DFT results

formula; space group; theory; cell volume per atom [Å^3/atom]; observed
silicon(IV) oxide (SiO2); P6322, no. 182; AM05; 16.2; SiO2 (P3221): volume = 12.57 Å³/atom (diffraction)